{"compound": "Ti2Te", "space_group": "P6_3/mmc", "method": "r²SCAN+SOC", "volume [Å³/atom]": 20}
{"compound": "CdMg4Se2Te3", "space_group": "C2/m", "system": "at 1.5 GPa", "method": "PBEsol", "volume [Å³/atom]": 23}
{"compound": "In3Ga3PSb5", "space_group": "Pm", "system": "+2.4% uniaxial strain along [001]", "method": "PET-MAD-S 1.6 (machine-learned potential)", "volume [Å³/atom]": 31}
{"compound": "ScNb2O6", "space_group": "P2_1", "system": "+1% uniaxial strain along [100]", "method": "PBEsol", "volume [Å³/atom]": 12}
{"compound": "SnPbCd2Br4I4", "space_group": "P-1", "method": "r²SCAN+rVV10", "volume [Å³/atom]": 35}
{"compound": "SnMo3SSe7", "space_group": "Pm", "method": "r²SCAN+D3(BJ)", "volume [Å³/atom]": 22}
{"compound": "Cs2InCl5", "space_group": "P4/mmm", "method": "r²SCAN", "volume [Å³/atom]": 36}
{"compound": "Zr2SnB", "space_group": "R-3m", "method": "MACE-MPA-0 (machine-learned potential)", "volume [Å³/atom]": 19}
{"compound": "CuIrNi2Al4", "space_group": "Pmm2", "method": "MACE-MPA-0 (machine-learned potential)", "volume [Å³/atom]": 13}
{"compound": "Ti2V2C3", "space_group": "R3m", "system": "-2% biaxial strain in the (0001) plane", "method": "PBEsol", "volume [Å³/atom]": 10}
{"compound": "Cu2CoSnSe4", "space_group": "I-42m", "method": "r²SCAN", "volume [Å³/atom]": 23, "observed": "volume 22.72 Å³/atom (diffraction)"}
{"compound": "LaCrCl2F4", "space_group": "I4/mmm", "system": "+2% biaxial strain in the (001) plane", "method": "PBEsol", "volume [Å³/atom]": 23}
{"compound": "Cd4GeSiO8", "space_group": "P2/m", "method": "HSE06", "volume [Å³/atom]": 11}
{"compound": "LiBaCa3B3N6", "space_group": "R-3m", "method": "r²SCAN", "volume [Å³/atom]": 14}
{"compound": "Al3BP4", "space_group": "R3m", "method": "r²SCAN", "volume [Å³/atom]": 18}
{"compound": "YZrCo2", "space_group": "P4/mmm", "method": "r²SCAN", "volume [Å³/atom]": 18}
{"compound": "V2AgO6", "space_group": "P-1", "system": "at 2 GPa", "method": "PET-OMat-S (machine-learned potential)", "volume [Å³/atom]": 12}
{"compound": "ordered LaIn0.25Ga0.75O3", "space_group": "P-1", "method": "r²SCAN+rVV10", "volume [Å³/atom]": 12}
{"compound": "YbMn2Sn2", "space_group": "I4/mmm", "method": "PBEsol", "remark": "not the ground state", "volume [Å³/atom]": 20}
{"compound": "Ti5Pt3Ni2Ge5", "space_group": "C2", "method": "r²SCAN", "volume [Å³/atom]": 16}
{"compound": "Y2VAsO8", "space_group": "I-4", "method": "SCAN", "volume [Å³/atom]": 12}
{"compound": "MgHfRh4Zn2", "space_group": "P4/mmm", "system": "P4/mmm order with 67% unlike pairs", "method": "r²SCAN", "volume [Å³/atom]": 14}
{"compound": "PtNi6Au", "space_group": "P4/mmm", "method": "PBEsol", "volume [Å³/atom]": 12}
{"compound": "Mo3Te4", "space_group": "R-3", "system": "+0.8% biaxial strain in the (11-20) plane", "method": "PBEsol", "volume [Å³/atom]": 25, "observed": "unstrained Mo3Te4 (R-3): volume 24.94 Å³/atom (293 K, diffraction)"}
{"compound": "TiNbGa2As2", "space_group": "P4mm", "method": "r²SCAN", "volume [Å³/atom]": 17}
{"compound": "PbSe", "space_group": "Pm-3m", "system": "at 2 GPa", "method": "LDA", "volume [Å³/atom]": 24, "observed": "PbSe (Fm-3m) at ambient pressure: volume 28.71 Å³/atom (diffraction)"}
{"compound": "CuCoSnSe4", "space_group": "Imma", "system": "+2% biaxial strain in the (001) plane", "method": "PBEsol", "volume [Å³/atom]": 21}
{"compound": "LaPd4Al3", "space_group": "C2/m", "system": "+1% biaxial strain in the (0001) plane", "method": "r²SCAN", "volume [Å³/atom]": 18}
{"compound": "InGa6As3Sb4", "space_group": "R3m", "system": "-3% biaxial strain in the (0001) plane", "method": "SevenNet-l3i5+D3(BJ) (machine-learned potential)", "volume [Å³/atom]": 26}
{"compound": "Ga3AlBP5", "space_group": "R3m", "method": "PET-OMat-S (machine-learned potential)", "volume [Å³/atom]": 19}
{"compound": "In8Sn3", "space_group": "C2/m", "method": "PBEsol", "volume [Å³/atom]": 26}
{"compound": "BaCaHgP2", "space_group": "Cmc2_1", "method": "PET-MAD-S 1.6+D3(BJ) (machine-learned potential)", "volume [Å³/atom]": 26}